BLYP gives cubic zirconia a volume of 11.6 Å³/atom. Measurements on ZrO2 (Fm-3m) find a volume of 10.99 Å³/atom (diffraction).

RPBE gives omega-tantalum a volume of 19.0 Å³/atom. Experiment gives Ta (P-421m) a volume of 18.34 Å³/atom (diffraction).

DFT-LDA predicts that molybdenum mononitride in #194 ((0001)-plane biaxial strain: +1%) has a volume of 9.8 Å³/atom. When unstrained MoN (P63mc) is measured, the volume is 10.01 Å³/atom (diffraction).

DFT (PBEsol) predicts that Pb4SSe2Te in Pmm2 (at 3 GPa) has a volume of 27.5 Å³/atom.

DFT (PBEsol) predicts that MnAu2 in I4/mmm has a volume of 16.0 Å³/atom.

MACE-MPA-0 (machine-learned potential) gives Pb2HfTiO6 in P4mm (+1.5% biaxial strain in the (100) plane) a volume of 14.3 Å³/atom.

DFT (PBE) predicts that Sr2TiNbO6 in #123 ((001)-plane biaxial strain: -2%) has a volume of 12.5 Å³/atom.

SevenNet-l3i5 (machine-learned potential) gives HfSi3C2Ge2 in #6 a volume of 16.4 Å³/atom.